First-principles data

| Crystal | Symmetry | System | Functional | Mean atomic volume [Å3/atom] | experiment |
|---|---|---|---|---|---|
| Lu<sub>2</sub>GaAlO<sub>6</sub> | Cm | - | vdW-DF-cx | 12 | - |
| alpha-quartz silicon(IV) oxide | P3<sub>2</sub>21 | at 4 gigapascals | PET-MAD-S 1.6 (machine-learned potential) | 12 | SiO2 (P3121) at ambient pressure: volume = 12.62 Å³/atom (diffraction) |
| K2NiF4-type Sr<sub>2</sub>ZrO<sub>4</sub> | - | at 4 gigapascals | PBE | 15 | - |
| antiperovskite Sc3AlC | Pm-3m | - | SCAN | 18 | - |
| SnSi<sub>3</sub>O<sub>8</sub> | Pmm2 | uniaxially strained by +2% along [001] | rigid-ion Morse (force field) | 9 | - |
| zinc monoxide | F-43m | - | PET-MAD-S 1.6+D3(BJ) (machine-learned potential) | 12 | ZnO (P63mc): volume = 11.90 Å³/atom (293 K, diffraction) |
| Sn<sub>5</sub>Ge | Cm | (010) in-plane biaxial strain of +3.6% | PET-MAD-S 1.6 (machine-learned potential) | 35 | - |
| Fe<sub>3</sub>Pt<sub>4</sub>Ni<sub>5</sub> | Pmmm | uniaxially strained by +2.4% along [001] | MACE-MPA-0 (machine-learned potential) | 13 | - |
| AuAlTeSe | Pmm2 | at 2 gigapascals | vdW-DF-C09 | 23 | - |
| CaFe<sub>2</sub>ZrO<sub>6</sub> | R32 | - | PBEsol | 10 | - |
| InAlTe3 | P63/mmc | at 6 GPa | PBE+D3(BJ) | 28 | - |
| Fe<sub>3</sub>PdB<sub>2</sub> | Fmm2 | - | PET-OMat-S (machine-learned potential) | 10 | - |
| NbMo3 | Cmmm | - | SevenNet-l3i5 (machine-learned potential) | 16 | - |
| NbW<sub>2</sub>MoS<sub>8</sub> | Pmm2 | - | GFN1-xTB (tight binding) | 17 | - |
| defect chalcopyrite cadmium selenogallate | - | - | PBE | 27 | volume = 25.28 Å³/atom (diffraction) |
| Ge<sub>3</sub>Sn | P-4m2 | uniaxially strained by +1.2% along [110] | GFN1-xTB (tight binding) | 26 | - |
| MgCuSSe | P3m1 | - | PBE | 22 | - |
| MnP-type chromium(III) phosphide | - | (001) in-plane biaxial strain of +0.75% | r²SCAN | 12 | unstrained CrP (Pnma): volume = 12.47 Å³/atom (diffraction) |
| Ga<sub>3</sub>N<sub>2</sub>Sb | P3m1 | - | PBEsol | 16 | - |
| fluorite-type lutetium dihydride | Fm-3m | - | r²SCAN | 10 | volume = 10.62 Å³/atom (diffraction) |
| Sc4YN5 | I4/mmm | - | PBEsol | 12 | - |
| TiNbS3Se | P3m1 | - | PBE+D3(BJ) | 19 | - |
| In<sub>4</sub>PAs<sub>2</sub>Sb | Cm | (001) in-plane biaxial strain of -0.75% | MACE-MPA-0 (machine-learned potential) | 30 | - |
| ZnSnN2 | P3m1 | - | SevenNet-l3i5 (machine-learned potential) | 14 | - |
| FeIr<sub>3</sub>Ni<sub>2</sub>Si<sub>3</sub> | P3m1 | - | r²SCAN | 14 | - |
| IrNiO<sub>4</sub> | Cmmm | - | PBE+U | 11 | - |
| titanium orthosilicate | C2 | (100) in-plane biaxial strain of +1.5% | MACE-MPA-0 (machine-learned potential) | 19 | - |
| Ge<sub>2</sub>Sb<sub>2</sub>S<sub>2</sub>Te<sub>3</sub> | Cm | at 6 gigapascals | r²SCAN | 25 | - |
| rock-salt SrO | Fm-3m | - | PET-MAD-S 1.6 (machine-learned potential) | 17 | volume = 17.19 Å³/atom (298 K, diffraction) |
| TiNbCSi | R3m | - | PBEsol | 13 | - |
| IrPtAl<sub>2</sub> | P4/mmm | - | SevenNet-0 (machine-learned potential) | 14 | - |
| In<sub>2</sub>Al<sub>3</sub>As<sub>5</sub> | R3m | (0001) in-plane biaxial strain of +3% | PET-OMAD-S+D3(BJ) (machine-learned potential) | 25 | - |